{"formula": "lonsdaleite Ge", "experiment": "Ge (Fd-3m): volume 22.63 Å³/atom (298 K, diffraction)", "xc": "r2SCAN meta-GGA", "volume [Å³ per atom]": 22.8}
{"formula": "Zn2MgCd3Se5Te", "sg": "Cm, monoclinic", "xc": "HSE06 hybrid DFT", "volume [Å³ per atom]": 27.5}
{"formula": "GaV3", "sg": "P6_3/mmc, hexagonal", "xc": "HSE06 hybrid DFT", "volume [Å³ per atom]": 13.5}
{"formula": "InZnAuSe3", "sg": "P1, triclinic", "xc": "DFT (PBEsol)", "volume [Å³ per atom]": 25.5}
{"formula": "Al5NiCo2", "sg": "R-3m, rhombohedral", "case": "at 3 GPa", "xc": "MEAM (force field)", "volume [Å³ per atom]": 13.9}
{"formula": "TaAs2PO10", "sg": "Fmmm", "case": "at 8 GPa", "xc": "DFT-LDA", "volume [Å³ per atom]": 9.4}
{"formula": "Li8AuCu", "sg": "I4_1/a, tetragonal", "case": "-0.5% biaxial strain in the (001) plane", "xc": "CHGNet 0.3.0 (machine-learned potential)", "volume [Å³ per atom]": 16.1}
{"formula": "Ca6LiNa2N3Se3", "sg": "C2/m, monoclinic", "case": "+3% biaxial strain in the (100) plane", "xc": "PET-MAD-S 1.6+D3(BJ) (machine-learned potential)", "volume [Å³ per atom]": 20.2}
{"formula": "Zr3CdC", "sg": "Cmcm", "xc": "r2SCAN meta-GGA", "volume [Å³ per atom]": 19.0}
{"formula": "RuRb4O4", "sg": "C2/m, monoclinic", "xc": "DFT (PBEsol)", "volume [Å³ per atom]": 20.8}
{"formula": "S", "sg": "C2/c", "case": "+0.75% biaxial strain in the (100) plane", "experiment": "unstrained S (Fddd): volume 25.76 Å³/atom (298 K, diffraction)", "xc": "rev-vdW-DF2", "volume [Å³ per atom]": 25.2}
{"formula": "Al5Cu2NiRh2", "sg": "Cm, monoclinic", "xc": "HSE06 hybrid DFT", "volume [Å³ per atom]": 14.2}
{"formula": "In4Au3CuLa2", "sg": "P-4m2, tetragonal", "xc": "r2SCAN meta-GGA", "volume [Å³ per atom]": 23.6}
{"formula": "SnTe", "sg": "I41md", "experiment": "SnTe (Fm-3m): volume 31.55 Å³/atom (diffraction)", "xc": "SCAN+rVV10", "volume [Å³ per atom]": 32.0}
{"formula": "CO2 phase III", "sg": "Cmce, orthorhombic", "case": "at 6 GPa", "experiment": "CO2 (Pa-3) at ambient pressure: volume 14.82 Å³/atom (150 K, diffraction)", "xc": "r2SCAN+rVV10", "volume [Å³ per atom]": 10.7}
{"formula": "Sc4P2SbAsO16", "sg": "Immm, orthorhombic", "case": "-2.4% uniaxial strain along [010]", "xc": "SevenNet-l3i5 (machine-learned potential)", "volume [Å³ per atom]": 10.4}